Simulation summary

* HfNbTiN3 (space group Imm2): SevenNet-0 (machine-learned potential) minimum optical phonon frequency ω_min at the Γ point (imaginary modes negative) 40.80 cm⁻¹
* Zn6S5Te (space group Cm), uniaxial strain ∥ [100]: -1%: DFT (PBE) theoretical minimum direct energy gap 0.816 eV
* LiTaS3 (space group R3c): DFT (PBE) volume 19.4 Å³/atom
* Sc3SbSe6, 2D form: DFT-LDA mean nearest-neighbor separation 2.618 angstrom, thickness t measured between outermost atomic centres 6.371 angstrom, cell parameter a 3.808 angstrom, b lattice parameter 6.657 angstrom, Sc-site bond length averaged over the 6 nearest neighbours 2.682 angstrom
* MnCoB2 (space group Pmn21), uniaxial strain ∥ [100]: +0.5%: PET-OMat-S (machine-learned potential) energy difference ΔE with respect to the unstrained lattice 0.205 meV/atom, longitudinal stress in uniaxial tension (+) or compression (−) 1.625 GPa
* alpha-gallium, -3.6% equibiaxial strain in (001): RPBE volume 20.7 Å³/atom; vs experiment: unstrained Ga (Cmce): volume 19.59 Å³/atom (diffraction)
* Li2SnMoO6 (space group R-3): DFT (PBE) electron effective mass 1.09 m_e
* CuRh2O4 (space group Fd-3m): PW91+U (remark: doubtful: the average over energy may be far from the value at the Fermi level itself, and can even change the other way) average DOS within approximately ±0.4 eV of the Fermi level 0.635 states/eV per atom, spin polarisation near the Fermi level -30.05 %